Benchmark for C10H26O6P2Sn (P-1)

Volume. In the lab it is 9.46 Å³/atom (150 K, diffraction). Calculations give 9 Å³/atom with r²SCAN+rVV10.